FrYTe2 [P63/mmc] by DFT (PBEsol) (remark: without LO-TO splitting) -> highest zone-center phonon frequency 187 cm-1
CdHg2Mn2O5 [R3m] by CHGNet 0.3.0 (machine-learned potential) (remark: without LO-TO splitting) -> highest zone-center phonon frequency 408 cm-1
Sc2Ru2Al [Immm], -0.8% biaxial strain parallel to (001) by DFT (PBEsol) (remark: without LO-TO splitting) -> highest zone-center phonon frequency 386 cm-1
Ga4N2PAs [Pm] by DFT (PBEsol) (remark: without LO-TO splitting) -> highest zone-center phonon frequency 570 cm-1
Pt2ZnCu5 [I4/mmm] by DFT (PBEsol) (remark: without LO-TO splitting) -> highest zone-center phonon frequency 252 cm-1
W3MoS4O4 [Pm], -3% strain applied along the [100] axis by rVV10 (remark: without LO-TO splitting) -> highest zone-center phonon frequency 619 cm-1
LaLuS2 [P4/mmm] by HSE06 hybrid DFT (remark: without LO-TO splitting) -> highest zone-center phonon frequency 320 cm-1
wadsleyite (magnesium orthosilicate) by r2SCAN meta-GGA (remark: without LO-TO splitting) -> highest zone-center phonon frequency 945 cm-1; vs measured: Mg2SiO4 (Fd-3m): highest zone-centre phonon 834 cm⁻¹ (Raman)
magnesium telluride [R-3m], +1% strain applied along the [11-20] axis by PET-OMat-S+D3(BJ) (machine-learned potential) (remark: without LO-TO splitting) -> highest zone-center phonon frequency 260 cm-1
α-lead(II) oxide [P4/nmm] by DFT-LDA (remark: without LO-TO splitting) -> highest zone-center phonon frequency 443 cm-1
RbLiZnO2 [I-4m2] by DFT (PBEsol) (remark: without LO-TO splitting) -> highest zone-center phonon frequency 529 cm-1
Fe2Pt3 [I4/mmm], on the lattice of Fe2Ni3 by EAM (force field) (remark: without LO-TO splitting) -> highest zone-center phonon frequency 325 cm-1
Al4TiO8 [C2/m] by rigid-ion Morse (force field) (remark: without LO-TO splitting) -> highest zone-center phonon frequency 920 cm-1
LuAuO2 [P63/mmc] by PBEsol+U+D3 (remark: without LO-TO splitting) -> highest zone-center phonon frequency 692 cm-1
Zr2Fe2Al [Immm], +3% strain applied along the [100] axis by r2SCAN meta-GGA (remark: without LO-TO splitting) -> highest zone-center phonon frequency 319 cm-1
BaSr2As2 [P-3m1] by DFT (PBEsol) (remark: without LO-TO splitting) -> highest zone-center phonon frequency 156 cm-1
SrRu2O6 [P-31m], -4.5% biaxial strain parallel to (0001) by PET-MAD-S 1.6+D3(BJ) (machine-learned potential) (remark: without LO-TO splitting) -> highest zone-center phonon frequency 604 cm-1; vs measured: unstrained SrRu2O6 (layered hexagonal, Ru honeycomb, P-31m): highest zone-centre phonon 632.5 cm⁻¹ (powder, 300 K, polarized Raman)
MgSc2Zr [P4/mmm] by DFT-LDA (remark: without LO-TO splitting) -> highest zone-center phonon frequency 248 cm-1
Ca3SeC3 [Cmmm] by r2SCAN meta-GGA (remark: without LO-TO splitting) -> highest zone-center phonon frequency 1681 cm-1
ordered Ga0.5Al0.5Sb [C2/m] by r2SCAN meta-GGA (remark: without LO-TO splitting) -> highest zone-center phonon frequency 330 cm-1
Rh3CuAl4 [P4/mmm] by DFT (PBEsol) (remark: without LO-TO splitting) -> highest zone-center phonon frequency 398 cm-1
Ti2VSi3 [Amm2], 8 GPa by PET-OMat-S (machine-learned potential) (remark: without LO-TO splitting) -> highest zone-center phonon frequency 423 cm-1
B2NP [I-42d], -2% strain applied along the [100] axis by DFT (PBEsol) (remark: without LO-TO splitting) -> highest zone-center phonon frequency 941 cm-1
magnesium boron nitride [P4/mmm] by PET-OMAD-S (machine-learned potential) (remark: without LO-TO splitting) -> highest zone-center phonon frequency 1739 cm-1
Ga3AlNAs3 [Pmm2], lattice parameters set to Ga3AlNP3 values by PET-MAD-S 1.6 (machine-learned potential) (remark: without LO-TO splitting) -> highest zone-center phonon frequency 515 cm-1
perovskite bismuth indate [Pna21], +1% biaxial strain parallel to (010) by HSE06 hybrid DFT (remark: without LO-TO splitting) -> highest zone-center phonon frequency 601 cm-1
Ru3Zn [P-6m2] by MACE-MPA-0 (machine-learned potential) (remark: without LO-TO splitting) -> highest zone-center phonon frequency 196 cm-1
Ti3Cr2 [R-3m], lattice parameters set to Ti3Mo2 values by r2SCAN meta-GGA (remark: without LO-TO splitting) -> highest zone-center phonon frequency 264 cm-1
Ca3BiBrCl2 [P4/mmm] by DFT (PBEsol) (remark: without LO-TO splitting) -> highest zone-center phonon frequency 258 cm-1
Mg5O2Te3 [I-4m2] by r2SCAN meta-GGA (remark: without LO-TO splitting) -> highest zone-center phonon frequency 468 cm-1
CsHO [Cmc21] by r2SCAN meta-GGA (remark: without LO-TO splitting) -> highest zone-center phonon frequency 3621 cm-1
half-Heusler HfPtGe, +3.6% [001] uniaxial strain, lateral dimensions fixed by PET-OMAD-S (machine-learned potential) (remark: without LO-TO splitting) -> highest zone-center phonon frequency 174 cm-1